Calculated properties

PET-OMat-S (machine-learned potential) run on CdCr₂S₄ thiospinel finished: V/N = 19.6 Å³/atom [expt.: volume 19.05 Å³/atom (diffraction)]
r2SCAN run on Sr₂TaVO₇ (Cmcm) finished: net spin moment = 0.00 μB per atom